With PBE, we obtain for C49 TiSi₂ (ε_[010] = -3%, uniaxial) a mean atomic volume of 14.1 A^3/atom. When unstrained TiSi2 (Fddd) is measured, the volume is 14.14 Å³/atom (diffraction).
Calculations on CoNi3Si8 (C2/m) (+1% biaxial strain in the (100) plane) with PBEsol yield a maximum distance from Ni to its first-shell neighbors of 2.351 Å and an εzz (z normal to the (100) plane) of -0.590 %.
With r2SCAN, we obtain for zinc-blende AlAs (F-43m) a mean atomic volume of 22.9 A^3/atom. In the lab, AlAs (F-43m) shows a volume of 22.67 Å³/atom (diffraction).
With PBEsol, we obtain for 4H-BaSrMn₂O₆ (+1% isotropic strain within the (0001) plane) (remark: not the ground state) a magnetic moment per atom of 0.60 μ_B/atom.
Calculations on ZrTiSi₄ (F222) (+2.4% isotropic strain within the (001) plane) with PBEsol yield a density of states N(E) averaged over approximately EF ± 0.2 eV of 0.373 states/eV per atom.
With PBEsol, we obtain for W8CoNiSi2 (P422) an E_form of -0.15 eV per atom.
With GLLB-SC, we obtain for a 2D sheet of Sn₂SeTe (+3% equibiaxial in-plane strain) an electron band mass of 0.14 mₑ.
Calculations on cubic Ti₂C ((110)-plane biaxial strain: +1.6%, cell clamped out of plane) with PET-MAD-S 1.6 (machine-learned potential) yield a strain energy of 7.544 meV/atom and an average of the two in-plane principal stresses (tension taken as positive) of 5.382 GPa.
With PET-OMat-S (machine-learned potential), we obtain for Zn₂SeTe (R3m) a mean atomic volume of 26.6 A^3/atom.
With HSE03, we obtain for a 2D sheet of NbWTe₃S (at the lattice parameters of NbWSe₃S) a calculated band gap of 0.00 eV.
Calculations on Mn (I4/mmm) with r2SCAN yield a density of states N(E) averaged over approximately EF ± 0.4 eV of 1.041 states/eV per atom and a maximum site-projected spin moment of 2.699 μ_B. Measurements on Mn (γ) find an ordered moment of 2.3 μB (for Mn, antiferromagnetic state).
With PBEsol, we obtain for Mn₂ZrPbO₆ (R3) a maximum site-projected spin moment of 4.163 μ_B.
With PBE, we obtain for Li₂MnNbO₄ (Imma) ((010)-plane biaxial strain: +1.5%, cell clamped out of plane) a mean nearest-neighbour (NN) spacing of 2.097 Å, a minimum first-shell distance around O of 2.015 Å and a maximum distance from O to its first-shell neighbors of 2.295 Å.
Calculations on In₃AlO₆ (R3) with MACE-MPA-0 (machine-learned potential) yield a mean atomic volume of 11.9 A^3/atom.
With PBEsol, we obtain for Sr2ZrTiO6 (Fm-3m) an E_form of -3.32 eV per atom.
Calculations on WZ InAs with GFN1-xTB (tight binding) yield a bulk modulus of 53 GPa. As measured, InAs (F-43m) has a bulk modulus of 58 GPa (300 K).
Calculations on Ru₅Rh (Pmm2) (+2% isotropic strain within the (001) plane) with r2SCAN+SOC yield a density of states N(E) averaged over approximately EF ± 0.4 eV of 0.941 states/eV per atom.
With PET-OMat-S (machine-learned potential), we obtain for WMo (Cmmm) (-2% isotropic strain within the (100) plane) (remark: without LO-TO splitting) an ω_max(Γ) of 262 1/cm.
Calculations on CSiO₄ (C2) with revPBE (remark: doubtful: it includes the strain energy of another functional's geometry) yield an E_form of -1.59 eV per atom.
With PBEsol, we obtain for novgorodovaite (CaCH₂O₃Cl) (remark: doubtful) an electron band mass of 3.60 mₑ.
Calculations on Sb₄Se₃Te₃ (Cm) with PBE+D3(BJ) yield a cell length a of 14.76 Å, a unit-cell parameter b of 4.107 Å, a lattice parameter c of 9.453 Å, a mass per unit volume of 6.440 g/cc, a mean nearest-neighbour (NN) spacing of 2.782 Å and a lattice angle β of the conventional cell of 95.10 °.
With PBEsol, we obtain for D019 Ti₃Ga (P6₃/mmc) a mean atomic volume of 15.7 A^3/atom. Experiment gives it a volume of 16.54 Å³/atom (diffraction).
Calculations on TiGeO4 (Cmmm) (-1% biaxial strain in the (100) plane) with PBE (remark: without LO-TO splitting) yield an ω_max(Γ) of 794 1/cm.
Calculations on Ti₂CoAl₃ (Pmm2) with MACE-MPA-0 (machine-learned potential) yield an E_form of -0.39 eV per atom.
Calculations on orthorhombic K₃SbS₄ with HSE06@PBE yield a calculated band gap of 3.22 eV.
Calculations on HfSnTe₂Se₂ (C2) with PET-MAD-S 1.6+D3(BJ) (machine-learned potential) yield an E_form of -0.53 eV per atom.
Calculations on a sheet of Ge2TeSe (+1% uniaxial strain along a shortest lattice vector) with LDA yield a conduction band minimum below the vacuum level of 3.91 eV.
Calculations on InGa2AlO6 (R3) with PBEsol (remark: doubtful) yield a harmonic mean of the directional hole effective masses of 1.477 mₑ.
Calculations on hexagonal WO3 (P6/mmm) (at 5 GPa) with PBE0@PBE yield a calculated band gap of 2.88 eV. Experimentally, WO3 (P6/mmm) has a band gap of 2.81 eV (nanostructure, UV-vis diffuse reflectance).
Calculations on Sc (Im-3m) with SevenNet-0 (machine-learned potential) yield a mean atomic volume of 24.8 A^3/atom. Experiment gives Sc (P63/mmc) a volume of 25.00 Å³/atom (diffraction).
With LDA, we obtain for Cs₂In₂Br₃F₃ (R3m) (+2.4% isotropic strain within the (0001) plane) a harmonic mean of the directional hole effective masses of 1.271 mₑ, a strain energy of 4.218 meV/atom and an average of the two in-plane principal stresses (tension taken as positive) of 1.073 GPa.
With PBEsol, we obtain for Sc₃InN₄ (C2/m) (remark: without LO-TO splitting) an ω_max(Γ) of 612 1/cm.